Experimentally, La4Ni3O10 (Cmce) has a volume of 12.16 Å³/atom (diffraction). We ran revPBE+D3 on La4Ni3O10 (Cmce) and found that its volume per atom is 12.1 Å^3/atom.